Calculated properties

Formula; Space group; Theory; Result; experiment
rock salt HfC; -; PET-OMat (a learned potential that was trained on PBE), at its own relaxed structure and not DFT's; volume 12.5 Å³/atom; -
spinel FeCr2S4; Fd-3m; PBE0; volume 18.1 Å³/atom; volume = 17.83 Å³/atom (diffraction)
Tl2Cu2SnS4; Ibam; r2SCAN0; volume 23.1 Å³/atom; volume = 22.58 Å³/atom (175 K, diffraction)
K2NiF4-type Sr2TiO4; -; PBE0; energy of formation -3.19 eV/atom; formation enthalpy = -2287.4 kJ/mol, or -3.3868 eV/atom (298 K)